First-principles data

formula, space group, case, theory, remark, result, experiment
In3Ir4Fe, #123, +2.4% isotropic strain within the (001) plane, PBEsol+SOC, -, calculated band gap 0.00 eV, -
Mg2Zn5O7, Imm2, Imm2 order with 48% unlike pairs, MACE-MPA-0 (machine-learned potential), -, energy relative to the Imm2 order with 29% unlike pairs -2.960 meV/atom, -
Pd4CuNiIn6, I4/mmm, -, SevenNet-0 (machine-learned potential), -, volume 17.5 Å³/atom, -
GaInNa2Te4, #25, -, SG4, -, calculated band gap 0.46 eV, -
InZnGeAs3, #8, -, HSE06, doubtful, calculated band gap 0.30 eV, -
ZnPbTe2, #160, -1% isotropic strain within the (0001) plane, HSE06+D3, -, lattice constant a 4.306 Å; lattice constant c 25.98 Å; density 6.303 g/cm³; mean distance to the nearest neighbour 2.759 Å; shortest distance from Zn to its first shell of neighbours 2.564 Å; longest distance from Zn to its first shell of neighbours 2.942 Å, -
LiPt2La3Mg3, #189, -, vdW-DF2, -, density of states within about 0.2 eV of the Fermi level 0.735 states/eV per atom, -
BaEuAg2Cu2Ge4, C222, -, HSE06, -, net magnetic moment 0.70 μB/atom, -
InScMgSiO6, #146, -, HSE12s, -, mean electron effective mass 0.43 m_e, -
double perovskite NbLa2LiO6, -, -2.4% isotropic strain within the (001) plane, HSE06, -, lattice constant a 5.465 Å; lattice constant b 5.652 Å; lattice constant c 9.770 Å; density 6.264 g/cm³; mean distance to the nearest neighbour 2.060 Å; shortest distance from La to its first shell of neighbours 2.349 Å, "NbLa2LiO6 (P21/c): a = 5.603, b = 5.763 Å (3.5 K, neutron powder diffraction, on the paper's own axes)"
Al2NiRu2, #107, -, v2-sregTM, -, density of states within about 0.2 eV of the Fermi level 1.035 states/eV per atom, -
Ga2Ti4S, #12, -, PBEsol, -, volume 15.7 Å³/atom, -
Mo5Zr3, #229, -, PBEsol, -, lowest optical phonon at the zone centre (negative if imaginary) 126.5 cm⁻¹, -
Mg5Cu, #123, -, HSE06, doubtful: it includes the strain energy of another functional's geometry, formation energy -0.01 eV/atom, -
Ca2GeO4, #14, -, SevenNet-0 (machine-learned potential), without LO-TO splitting, highest zone-center phonon frequency 772 cm-1, -
NiSn, C2/m, -, HISS, -, density of states within about 0.2 eV of the Fermi level 0.210 states/eV per atom, -